Computed values

r²SCAN+SOC predicts that rocksalt stannous telluride (Fm-3m, no. 225) has a V/N of 32.2 Å³ per atom. Experiment gives SnTe (Fm-3m) a volume of 31.11 Å³/atom (diffraction).
MACE-MPA-0 (machine-learned potential) gives LaBN2 (P-1) (-3% biaxial strain in the (010) plane) a V/N of 12.5 Å³ per atom. In experiments on unstrained LaBN2 (P-1), the volume is 12.64 Å³/atom (diffraction).
GGA-PBE predicts that sphalerite-type cadmium(II) selenide ((001) biaxial strain, ε = -1%) has a V/N of 29.6 Å³ per atom. Experiment gives unstrained CdSe (P63mc) a volume of 28.05 Å³/atom (diffraction).
GGA-PBEsol gives ordered Cd0.5Hg0.5S0.5Se0.5 (R3m, no. 160) (-0.5% [0001] uniaxial strain) a V/N of 26.8 Å³ per atom.
WC gives YTaO4 (Cmmm) a V/N of 13.1 Å³ per atom. As measured, YTaO4 (P2/c) has a volume of 12.25 Å³/atom (diffraction).
r²SCAN gives Ga2AlP3 (P3m1) (+1% biaxial strain in the (0001) plane) a V/N of 20.9 Å³ per atom.
PBE+U predicts that Mn3Cr3O8 (P-1, no. 2) has a V/N of 11.4 Å³ per atom.
PW91 predicts that zirconium(IV) silicate (F-43m, no. 216) has a V/N of 23.7 Å³ per atom. In the lab, ZrSiO4 (I41/amd) shows a volume of 10.94 Å³/atom (diffraction).
PET-OMat-S (machine-learned potential) gives ordered Si0.5Ge0.25Sn0.25 (Cm, no. 8) a V/N of 24.6 Å³ per atom.
PBE+U predicts that ZrNiNaF7 (Cmcm, no. 63) has a V/N of 14.2 Å³ per atom.
PET-MAD-S 1.6 (machine-learned potential) predicts that La5N4Sb (C2/m, no. 12) has a V/N of 22.2 Å³ per atom.
MACE-MPA-0 (machine-learned potential) predicts that TiWO4 (Pmn2_1, no. 31) (remark: doubtful: it relaxed to a cell whose proportions differ from the given one's by over 8%) has a V/N of 11.6 Å³ per atom.
LDA predicts that TiSnTe4 (P-3m1, no. 164) has a V/N of 27.2 Å³ per atom.
GGA-PBEsol predicts that InGaTe3 (R32) has a V/N of 29.6 Å³ per atom.
GGA-PBE predicts that Al3CuCoRu (Amm2, no. 38) (-1.2% [100] uniaxial strain) has a V/N of 12.9 Å³ per atom.
GGA-PBE gives Zr2ScTlO6 (Amm2, no. 38) a V/N of 20.4 Å³ per atom.
GGA-PBEsol gives L11 PdPt (R-3m, no. 166) a V/N of 14.7 Å³ per atom.
GGA-PBEsol predicts that TaNbO5 (I4mm) (at 6 GPa) has a V/N of 18.1 Å³ per atom.
LDA gives ZrPtSi (F-43m) (-1.5% biaxial strain in the (001) plane) a V/N of 18.2 Å³ per atom. As measured, unstrained ZrPtSi (Pnma) has a volume of 16.17 Å³/atom (295 K, diffraction).
GGA-PBE gives MnCoC2O6 (R-3) (-0.75% biaxial strain in the (0001) plane) a V/N of 9.9 Å³ per atom.
PBE+D3(BJ) predicts that MoReTi2S8 (P3m1, no. 156) has a V/N of 17.7 Å³ per atom.
MACE-MPA-0 (machine-learned potential) predicts that Ca2K3Cl7 (I4/mmm, no. 139) has a V/N of 32.4 Å³ per atom.
PET-MAD-S 1.6 (machine-learned potential) gives Ni2CaP2 (I4/mmm, no. 139) a V/N of 14.1 Å³ per atom.
GGA-PBE predicts that AgInCr2O8 (I-4) (remark: doubtful) has a V/N of 11.9 Å³ per atom.
GGA-PBE gives Tl (P63/mmc) (+0.5% biaxial strain in the (0001) plane) (remark: doubtful: the k-mesh, or the interpolation on it, may be too coarse) a V/N of 31.7 Å³ per atom. Experiment gives unstrained Tl (P63/mmc) a volume of 28.04 Å³/atom (5 K, diffraction).
SevenNet-0 (machine-learned potential) gives Zr3CN2 (P-3m1, no. 164) a V/N of 12.6 Å³ per atom.
LDA predicts that NbV2N3 (P-6, no. 174) ((0001) biaxial strain, ε = +0.75%) has a V/N of 9.8 Å³ per atom.
GGA-PBE predicts that Be (P63/mmc) has a V/N of 7.9 Å³ per atom. Experimentally, it has a volume of 8.11 Å³/atom (diffraction).
SevenNet-l3i5 (machine-learned potential) gives AgLaSb2 (P4/nmm, no. 129) a V/N of 26.9 Å³ per atom.
LDA predicts that ordered Sn0.25Ge0.75Se (Pm, no. 6) (+1% [100] uniaxial strain) has a V/N of 22.9 Å³ per atom.
PBE+U predicts that Co5Mn12Gd2 (R-3m, no. 166) has a V/N of 13.3 Å³ per atom.
r²SCAN predicts that Cu3Ba2ScO7 (Pmmm, no. 47) (external pressure of 2 GPa) has a V/N of 12.6 Å³ per atom.